Calculated properties

Crystal & Symmetry & Case & measured & Theory & Remark & Result \\
\hline
TiVS2Se2 & P3m1 & - & - & PBE+D3(BJ) & - & density 4.714 g/cm³; mean nearest-neighbour distance 2.426 Å; cell length a 3.294 Å; lattice parameter c 12.03 Å; average of the 6 shortest interatomic distances from the Ti site 2.473 Å \\
AuCu2Sn3 & P-3m1 & - & - & LAK & - & density of electronic states g(E) within roughly 0.4 eV on either side of the Fermi level 0.335 states/eV per atom \\
ReCoGe2 & P21 & - & - & PET-OMat-S (machine-learned potential) & - & lowest zone-center optical phonon frequency (negative if imaginary) 86.92 cm^-1 \\
1T-titanium diselenide & - & - & - & PBE+D3(BJ) & without LO-TO splitting & highest optical phonon frequency at Γ 311 cm^-1 \\
MnOTe & Imm2 & - & - & DFT-PBEsol & - & density of electronic states g(E) within roughly 0.4 eV on either side of the Fermi level 0.457 states/eV per atom; maximum site-projected spin moment 2.848 μ_B \\
CoPd & C2/m & - & CoPd (phase not stated): ordered moment 2 μB (for Co, neutron diffraction) & DFT-PBEsol & - & density of electronic states g(E) within roughly 0.2 eV on either side of the Fermi level 1.191 states/eV per atom; mean Fermi speed 2.646 10⁵ m/s; spin polarization near EF -77.78 %; maximum site-projected spin moment 1.966 μ_B \\
Ti2SSe2Te & P3m1 & (0001) plane strained biaxially by +1.5% & - & DFT (LDA) & doubtful & density of electronic states g(E) within roughly 0.2 eV on either side of the Fermi level 0.532 states/eV per atom \\
ordered Sn0.25Ge0.125Si0.625 & Cmm2 & - & - & DFT (LDA) & - & formation energy from the elements 0.10 eV per atom \\
molybdenum diselenide (MoSe2) & - & 2D form, uniaxial ΔL/L0 = -1.2% along the in-plane direction orthogonal to a shortest lattice vector & - & DFT-PBEsol & - & valence band maximum below the vacuum level 5.34 eV \\
CoNiO2 & Fd-3m & - & - & DFT-PBE & doubtful & density 7.011 g/cm³; mean nearest-neighbour distance 2.034 Å; cell length a 8.277 Å; average of the 6 shortest interatomic distances from the Co site 1.997 Å \\
Hf2V3N5 & R-3m & +1.6% biaxial strain in the (0001) plane & - & LAK & - & density of electronic states g(E) within roughly 0.2 eV on either side of the Fermi level 0.696 states/eV per atom \\
potassium lutetium sulfide (KLuS2) & R-3m & (10-10) plane strained biaxially by +3% & unstrained KLuS2 (R-3m): volume 24.61 Å³/atom (301 K, diffraction) & DFT-PBEsol & - & volume 25.0 Å^3/atom \\
GaAlPSb & R3m & - & - & DFT-PBE & - & formation energy from the elements -0.29 eV per atom \\
indium(III) phosphide (InP) & - & (001) plane strained biaxially by +1% & unstrained InP (zinc blende, F-43m): highest zone-centre phonon 302 cm⁻¹ (confocal micro-Raman) & Vashishta (force field) & without LO-TO splitting & highest optical phonon frequency at Γ 314 cm^-1 \\
Sc3Al2InN6 & P1 & P1 ordering & - & DFT (r2SCAN) & - & volume 10.7 Å^3/atom \\
cesium hexaiodotellurate (Cs2TeI6) & Fm-3m & under uniaxial strain of +1% in the [111] direction & - & DFT-PBEsol & - & lowest zone-center optical phonon frequency (negative if imaginary) 11.05 cm^-1; average electronic part of the relative permittivity 5.874; n_avg (long-wavelength limit, mean over directions) 2.424 \\
Rb2TaNbO6 & P4/mmm & on the lattice of K2TaNbO6 & - & DFT-PBEsol & - & lowest zone-center optical phonon frequency (negative if imaginary) -166.6 cm^-1; average electronic part of the relative permittivity 6.215; n_avg (long-wavelength limit, mean over directions) 2.493 \\
Bi2SeTe2 & - & sheet & - & DFT (LDA) & - & average two-dimensional elastic modulus E2D 58.77 N/m \\
ringwoodite (magnesium orthosilicate) & - & under uniaxial strain of -1.6% in the [110] direction & unstrained Mg2SiO4 (Fd-3m): volume 9.36 Å³/atom (diffraction) & DFT-PBEsol & - & volume 9.3 Å^3/atom \\
InAlCdO4 & R3m & - & - & DFT-PBEsol & doubtful & mh* (harmonic average over directions) 2.562 m0 \\
VCoSi & Pnma & (001) plane strained biaxially by +1% & - & DFT (LDA) & - & density of electronic states g(E) within roughly 0.4 eV on either side of the Fermi level 0.821 states/eV per atom \\
ZrSnS2Se2 & P2/m & (100) plane strained biaxially by +1.5% & - & PBE+D3(BJ) & - & maximum first-shell Se–neighbour separation r_max 2.754 Å; strain component in the direction normal to (100) -1.431 % \\
IrNbS & Pmn21 & - & - & PET-MAD-S 1.6+D3(BJ) (machine-learned potential) & - & volume 17.9 Å^3/atom \\
ordered AlAs0.5Sb0.5 & R3m & - & - & DFT (LDA) & - & formation energy from the elements -0.31 eV per atom \\
Mg6ZnO7 & R-3m & (0001) plane strained biaxially by +1.2% & - & DFT-PBE & - & strain component in the direction normal to (0001) -0.482 % \\
Sr2TiNbO6 & P4/mmm & (001) plane strained biaxially by -1% & - & DFT-PBE & - & density of electronic states g(E) within roughly 0.2 eV on either side of the Fermi level 0.199 states/eV per atom; total energy per atom referenced to zero strain 3.234 meV/atom; mean biaxial stress (tension positive) -3.935 GPa \\
Mg2BiBr & R3m & - & - & DFT (LDA) & - & volume 31.7 Å^3/atom \\
MgZn3O4 & I-42m & +1.5% biaxial strain in the (001) plane, other dimensions held & - & DFT-PBE & - & mean nearest-neighbour distance 2.013 Å; minimum distance from Zn to its nearest neighbors 2.026 Å; maximum first-shell Zn–neighbour separation r_max 2.026 Å \\
LiAlPI & P63mc & - & - & PET-MAD-S 1.6 (machine-learned potential) & without LO-TO splitting & highest optical phonon frequency at Γ 595 cm^-1 \\
VWN2 & Pmn21 & +3% biaxial strain in the (001) plane & - & DFT-PBEsol & - & density of electronic states g(E) within roughly 0.2 eV on either side of the Fermi level 0.636 states/eV per atom; total energy per atom referenced to zero strain 16.95 meV/atom; mean biaxial stress (tension positive) 7.725 GPa \\
RuIr2NbO8 & Cmm2 & under uniaxial strain of -0.8% in the [001] direction & - & DFT-PBE & - & magnetic moment per atom 0.04 μB per atom \\
GeSc2Te4 & I-4m2 & - & - & SevenNet-0 (machine-learned potential) & - & elastic stiffness constant C44 13.83 GPa \\